Task: estimate the HSE06 result for LaRu2Al2 in I4/mmm.
Answer: density of states N(E) averaged over approximately EF ± 0.2 eV 0.331 states/eV per atom

Q: What does PET-OMAD-S (machine-learned potential) give for the Ta-In compound Ta3In in Pm-3n?
A: The VRH shear modulus G is 35.75 GPa, the VRH Young's modulus is 100.4 GPa, the c11 is 300.2 GPa, the c12 is 110.2 GPa, the c44 is 15.96 GPa and the Poisson's ratio νH in the Hill approximation is 0.404.

Task: estimate the rev-vdW-DF2 result for Pt2Pd2Mg in Immm.
Answer: density of states N(E) averaged over approximately EF ± 0.2 eV 1.010 states/eV per atom

Task: estimate the r²SCAN result for SrV2O6 (strontium vanadium oxide) in C2/m (+0.8% biaxial strain in the (010) plane).
Answer: minimum optical phonon frequency ω_min at the Γ point (imaginary modes negative) 82.18 cm-1, one-third of the trace of the high-frequency dielectric tensor 4.459 and isotropically averaged refractive index n(λ → ∞) 2.112

Task: estimate the r²SCAN result for ZnGa2SnN4 (zinc gallium tin nitride) in I-4.
Answer: lattice parameter a 4.638 angstrom, unit-cell parameter c 9.197 angstrom, density 6.373 g/cm3 and average nearest-neighbor distance ⟨dNN⟩ 1.976 angstrom

Task: estimate the HSEsol result for Ti2CuGe (titanium copper germanide) in P4/mmm (remark: without LO-TO splitting).
Answer: highest phonon wavenumber at q = 0 (without LO–TO splitting) 346 cm-1

Q: What does MACE-MPA-0 (machine-learned potential) give for InGa4P2As3 in I-4m2?
A: The B0 is 67 GPa.

Q: What does r²SCAN give for rock-salt GaTe (-3% uniaxial strain along [111])?
A: The mean atomic volume is 24.9 Å3/atom.
Measurements on unstrained GaTe (C2/m) find a volume of 29.94 Å³/atom (diffraction).

Task: estimate the PET-MAD-S 1.6 (machine-learned potential) result for tetragonal KNbO3 (-4.5% uniaxial strain along [001]).
Answer: minimum optical phonon frequency ω_min at the Γ point (imaginary modes negative) -220.7 cm-1

Task: estimate the r²SCAN+SOC result for Rb2SnZn2Te4 in C2/m.
Answer: E_form -0.74 eV atom⁻¹

Q: What does mTASK give for delafossite AgAlO2 in R-3m?
A: The calculated energy gap is 2.27 eV.
In experiments on it, the optical gap is 3.6 eV (powder, diffuse reflectance).

Task: estimate the HSE06 result for Cu4S3O in I-42m.
Answer: mean atomic volume 16.0 Å3/atom